Simulation summary

GGA-PBEsol predicts that PbGe₅ in #44 has a Debye characteristic temperature from elastic data of 260.9 K.
r²SCAN predicts that SnGeSiN₄ in #74 has a cell volume per atom of 10.4 Å^3/atom.
LDA predicts that strontium carbonate (SrCO₃) in #160 has a hole conductivity effective mass (directional harmonic mean) of 1.819 m0.
MS0 gives ethenetetracarbonitrile (C₆N₄) in #14 (at 0.5 GPa) a computed energy gap of 2.33 eV.
RPA@r2SCAN predicts that Ni3PdIn4 in Im-3m has an E_f of -0.25 eV per atom.
HSE06 predicts that Pb5SSe2Te2 in R3m has a computed direct band gap of 0.913 eV.
DD-RSH-CAM gives dilithium peroxide (LiO) in #136 (+0.8% uniaxial strain along [100]) a computed direct band gap of 9.396 eV. When unstrained LiO (P63/mmc) is measured, the optical gap is 3.0 eV (powder, 295 K, UV/Vis diffuse reflectance).
mBEEF gives SrRhAl₄Si₂ in #123 an average DOS within approximately ±0.2 eV of the Fermi level of 0.193 states/eV per atom.
GW (G₀W₀@HSE06) gives Mg₃HgS₂Se₂ in #160 a computed direct band gap of 2.606 eV.
MACE-MPA-0 (machine-learned potential) predicts that Co₅Al₄Ge in #123 (+0.5% uniaxial strain along [001]) has a cell volume per atom of 11.6 Å^3/atom.
PET-OMAD-S (machine-learned potential) gives TiPd₇ in #139 an incompressibility of 193 GPa.
PET-OMAD-S (machine-learned potential) gives CMo2 in P-3m1 (-1.5% biaxial strain in the (10-10) plane) a lowest Γ-point phonon frequency excluding acoustic modes (imaginary reported as negative) of 179.8 cm⁻¹.
PET-OMAD-S (machine-learned potential) gives Cs₂Au₂HfSe₃S in #1 an E_f of -0.95 eV per atom.
GGA-PBEsol predicts that La₂PdIrIn₄ in #38 has a cell volume per atom of 22.8 Å^3/atom.
r²SCAN predicts that strontium hafnium oxide (SrHfO₃) in #74 has a computed direct band gap of 4.662 eV. When SrHfO3 (Pnma) is measured, the band gap is 6.1 eV (film, spectroscopic ellipsometry).
B3PW91 predicts that α-SnS in Pnma (-2.25% uniaxial strain along [010], other dimensions held) has a computed energy gap of 1.65 eV. Experimentally, unstrained SnS (orthorhombic layered, Pnma) has a band gap of 1.15 eV (80 K, optical absorption).